DFT results

Compound & Theory & Mean atomic volume [Å³/atom] & experiment \\
\hline
alpha-cristobalite AlPO$_{4}$ & r²SCAN & 14.7 & AlPO4 (P3121): volume 12.86 Å³/atom (diffraction) \\